DFT results

According to HSE06@PBE, Ca<sub>3</sub>CdO<sub>4</sub> [Cmmm, no. 65] has a computed band gap of 4.23 eV.
At the HSE06 level, a 2D sheet of Sb<sub>2</sub>SeTe<sub>2</sub> (remark: doubtful) shows an electron affinity of 4.53 eV.
As measured, Ga0.75Al0.25N (alloy, P63mc) has a band gap of 3.95 eV (film, 106 nm, 300 K, spectroscopic ellipsometry). According to PBEsol, ordered Ga<sub>0.75</sub>Al<sub>0.25</sub>N [P3m1, no. 156] (+3% biaxial strain in the (0001) plane) has a computed band gap of 1.94 eV.
At the r²SCAN+rVV10 level, InGa<sub>3</sub>Al<sub>2</sub>As<sub>6</sub> [P3m1, no. 156] (+1% biaxial strain in the (11-20) plane, other dimensions held) shows a hole mass (harmonic mean over directions) of 0.195 m_e.
At the PBE level, CsCl-type CsAu [Pm-3m] (at 4 GPa) shows a computed smallest direct gap of 1.081 eV.
Measurements on MnTe (F-43m) find a Young's modulus of 34 GPa (film, nanoindentation on the). According to PBE, MnTe [Fm-3m, no. 225] has a density of states at the Fermi level of 0.652 states/eV per atom, a mean Fermi velocity of 5.148 10⁵ m/s, a spin polarisation near the Fermi level of -22.88 %, a shear modulus (Hill average) of 28.46 GPa, a Young's modulus (Hill average) of 69.49 GPa and an elastic constant C11 of 96.21 GPa.
At the PBE level, PtTe<sub>2</sub> [P-3m1, no. 164] shows a density of states within about 0.2 eV of the Fermi level of 0.422 states/eV per atom.
Experiment gives Ni2Ge (NiAs type, P63/mmc) at ambient pressure a = 3.95, c = 5.04 Å (composition may deviate from nominal). According to r²SCAN, Ni<sub>2</sub>Ge [P6<sub>3</sub>/mmc, no. 194] (at 4.5 GPa) has a lattice constant a of 3.955 Å, a lattice constant c of 4.989 Å, a density of 9.336 g/cm³, a mean distance to the nearest neighbour of 2.354 Å, a shortest distance from Ni to its first shell of neighbours of 2.284 Å and a longest distance from Ni to its first shell of neighbours of 2.602 Å.
At the PBE+D4 level, a 2D sheet of Bi<sub>2</sub>Te<sub>2</sub>S shows a hole mass (harmonic mean over directions) of 0.333 m_e.
According to PBEsol, CsCl-type ZrRu (+1.2% biaxial strain in the (001) plane) has a density of 9.310 g/cm³, a mean distance to the nearest neighbour of 2.814 Å, a shortest distance from Ru to its first shell of neighbours of 2.814 Å, a longest distance from Ru to its first shell of neighbours of 2.814 Å and a strain normal to the (001) plane of -0.787 %.
According to r²SCAN, sphalerite-type CuF has a formation energy of -0.96 eV per atom.
According to CHGNet 0.3.0 (machine-learned potential), L10 NiFe [P4/mmm] (+0.5% biaxial strain in the (001) plane) has an energy relative to the unstrained cell of 0.093 meV/atom and a mean in-plane stress, positive in tension of 0.201 GPa.